formula	symmetry	case	expt.	functional	remark	result
Ta6Al2O11	P-3m1	-	-	DFT-r2SCAN	-	bulk modulus K 225 GPa
GdLuO4	Cm	-	-	DFT-HSE06	-	calculated smallest valence-to-conduction band separation at the same k-point 5.77 eV
ZnBa2S2F2	P-4m2	-	-	DFT-HSE06	with a line 90% as strong at 203 cm⁻¹	position of the strongest Raman peak (HSE06) 149 cm-1
AlYTeO6	P-31c	-	-	DFT-r2SCAN	-	calculated band gap 4.5 eV
As2S	Cmcm	(010) surface	-	r2SCAN+rVV10	-	surface energy σ 0.1 J/m^2
β-V2O5	P21/m	temperature: 300	V2O5 (Pmmn): thermal conductivity = 4.4 W/(m K) (298 K)	r2SCAN+U+rVV10	-	largest principal value of the r2SCAN+U+vdW lattice thermal conductivity tensor at room temperature 11.4 W/(m·K); average lattice thermal conductivity of the isotopically pure crystal at room temperature (BTE, r2SCAN+U) 6.66 W/(m·K); Γ_4ph/Γ_total of heat-carrying phonons at room temperature (r2SCAN+U, BTE) 7.0 %; r2SCAN+U BTE phonon MFP at 50% thermal conductivity accumulation at room temperature 18.7 nm; κL along a at room temperature (BTE, r2SCAN+U) 2.49 W/(m·K); b-axis κL at room temperature from the phonon BTE with r2SCAN+U 11.39 W/(m·K)
SnHfS3	Pnma	(101) surface	-	r2SCAN+rVV10	-	surface energy σ 0.3 J/m^2
Al9Sb5Te6	Pmm2	-	-	r2SCAN+rVV10	-	bulk modulus K 31 GPa
Ta2Ti	P-3m1	-	-	r2SCAN+D4	-	magnetization M 0.0 μB per atom
tetragonal perovskite lead titanate	-	-	volume = 12.63 Å³/atom (diffraction)	HSEsol	-	mean atomic volume 13 Å^3/atom
LiSb4Se4S4	F-43m	-	-	r2SCAN+rVV10	-	density 4.93 g/cm^3; energy above the lowest-energy combination of other phases 63 meV per atom; crystal binding energy relative to isolated atoms 3.12 eV per atom; density of states at the Fermi energy 0.39 per eV per atom
BeCuO2	P42/mmc	-	-	r2SCAN+U	-	density 4.98 g/cm^3; energy above the lowest-energy combination of other phases 30 meV per atom
BaNiF6 (barium hexafluoronickelate(IV))	R-3m	-	-	DFT-HSE06	-	calculated band gap 4.1 eV
Ir2Ga2LaSr3As2O6	P4mm	-	-	DFT-r2SCAN	-	magnetization M 0.0 μB per atom
ScNbB4	P6/mmm	(10-12) surface	-	DFT-r2SCAN	-	surface energy σ 2.9 J/m^2
TaSbO5	Cc	-	-	TASK	-	TASK-calculated energy separation between the lowest direct gap and the fundamental gap 0.00 eV
GaPt7	Fm-3m	-	-	DFT-r2SCAN	-	G-modulus 58 GPa; Young's modulus E 163 GPa
Bi2Al2NaKSb6	Pmn21	-	-	r2SCAN+rVV10	-	formation energy per atom -0.3 eV per atom
CaHg3Ti4O12	Im-3	-	-	r2SCAN with the gap of HSE06, with independent particles	-	k_film(532 nm) 0.00; film refractive index at 532 nm 2.70
Mg2Si2As3P	C2	-	-	DFT-r2SCAN	-	G-modulus 34 GPa; Young's modulus E 87 GPa
Cu2Pr2Ba	Cmmm	-	-	r2SCAN+rVV10	-	density 5.94 g/cm^3; energy above the lowest-energy combination of other phases 94 meV per atom; density of states at the Fermi energy 1.00 per eV per atom
Mg3N2 (magnesium nitride)	P63/mmc	-	-	DFT-r2SCAN	-	magnetization M 0.0 μB per atom
Mo2Li3N4	R-3m	-	-	DFT-r2SCAN	-	magnetization M 0.0 μB per atom
BaAl4SnTe8	C2	-	-	PBE0	-	calculated smallest valence-to-conduction band separation at the same k-point 3.02 eV; calculated band-gap energy (incl. SOC) 2.55 eV; density 4.83 g/cm^3
NF3 (nitrogen trifluoride)	P213	element: F, hole: whole	-	r2SCAN, with a whole hole	-	F K-edge E0 (first inflection, FCH) 686.7 eV; position of the lowest-energy peak in the fluorine K-edge X-ray absorption spectrum calculated with a full 1s core hole 687.0 eV; σ_abs at the first F K-edge XAS peak (FCH) 2.516 Mb; energy of the strongest F K-edge peak (full core hole) 687.0 eV
GaTlO2	I-42d	-	-	r2SCAN+rVV10	-	formation energy per atom -1.6 eV per atom
Mg2Bi4NaO4F9	Cmc21	-	-	a calculation of effective masses (r2SCAN on HSE06's structure, without spin-orbit coupling)	-	electron density-of-states effective mass 0.87 m_0; DOS effective mass md* for holes 5.85 m_0; direction-averaged hole mass 8.33 m_0; minimum CB to CB+1 separation ΔE_min around the CBM 0.26 eV; minimum directional electron effective mass 0.45 m_0; heaviest principal electron mass 23.68 m_0
TiTaO4	Cmmm	-	-	r2SCAN+rVV10	-	density 7.27 g/cm^3; crystal binding energy relative to isolated atoms 7.28 eV per atom; density of states at the Fermi energy 0.372 per eV per atom
ordered In0.5Ga0.5Se	P63mc	-	-	HSE06+D3	-	magnetization M 0.0 μB per atom
Ta2EuO6	Pnma	-	-	DFT-HSE06	-	calculated band gap 0.9 eV
RbBaSnNbO6	F-43m	temperature: 300	-	DFT-r2SCAN	-	lattice thermal conductivity κL in the c direction at room temperature from the phonon BTE with the r2SCAN functional 9.23 W/(m·K)
Al2Re3Ti2	I4/mmm	-	-	DFT-r2SCAN	-	formation energy per atom -0.4 eV per atom